Within GGA-PBE, beta-manganese pyrovanadate (under uniaxial strain of -1.2% in the [010] direction) is found to have a largest atomic spin magnetic moment of 4.123 μ_B, an energy relative to the unstrained structure of 0.519 meV atom⁻¹ and a stress along the uniaxial loading direction (positive for tension) of -0.983 GPa. Measurements on unstrained Mn2V2O7 (alpha, triclinic, P-1) find an ordered moment of 5.19 μB (single crystal, for Mn, 4 K, single-crystal neutron diffraction refinement).
Mn3In2ScO9 in P-3c1 was studied in r²SCAN, where its largest atomic spin magnetic moment equals 3.670 μ_B.
Within PBE+U, CuPd8Nb2Gd in I4/mmm is found to have a largest atomic spin magnetic moment of 6.910 μ_B.
GdScO3 in P3m1 was studied in r²SCAN, where its largest atomic spin magnetic moment equals 6.742 μ_B.
FeRb2Si2O6 in C2221 was studied in r²SCAN, where its largest atomic spin magnetic moment equals 3.580 μ_B.
MnCdSeTe in R3m (opposite spins on successive (10-10) layers) was studied in GGA-PBEsol, where its largest atomic spin magnetic moment equals 4.171 μ_B and its ΔE vs. FM start equals -88.24 meV per Mn atom.
SnMn2CaO6 in Amm2 was studied in PBE+U, where its largest atomic spin magnetic moment equals 3.760 μ_B.
Within revTPSS, VSiO4 in I41md is found to have a largest atomic spin magnetic moment of 0.995 μ_B.
Ca2Cr2Rh3C4 in Fmmm was studied in GGA-PBE, where its largest atomic spin magnetic moment equals 0.000 μ_B.
Within GGA-PBE, ordered MnSn0.5Si0.5 in P-6m2 is found to have a largest atomic spin magnetic moment of 1.961 μ_B.
α-manganese sulfate was studied in r²SCAN, where its largest atomic spin magnetic moment equals 4.610 μ_B. In the lab, MnSO4 (Cmcm) shows an ordered moment of 4.8 μB (orthorhombic, for Mn, 4.2 K).
Within GGA-PBE, CoNaKF4 in Fmm2 is found to have a largest atomic spin magnetic moment of 2.591 μ_B.
Within revPBE, MnHgF4 in P-43m (lattice fixed to that of InMnF4) is found to have a largest atomic spin magnetic moment of 4.454 μ_B.
Sc2Fe3Ge5 in Ibam was studied in GGA-PBE, where its largest atomic spin magnetic moment equals 0.000 μ_B.
Within GGA-PBE, tetragonal La4310 (remark: doubtful) is found to have a largest atomic spin magnetic moment of 0.003 μ_B.
chromium(III) fluoride in R-3c (in the ferromagnetic phase) was studied in rSCAN, where its largest atomic spin magnetic moment equals 2.857 μ_B. Measurements on CrF3 (R-3c) find an ordered moment of 3 μB (for Cr, 4.2 K).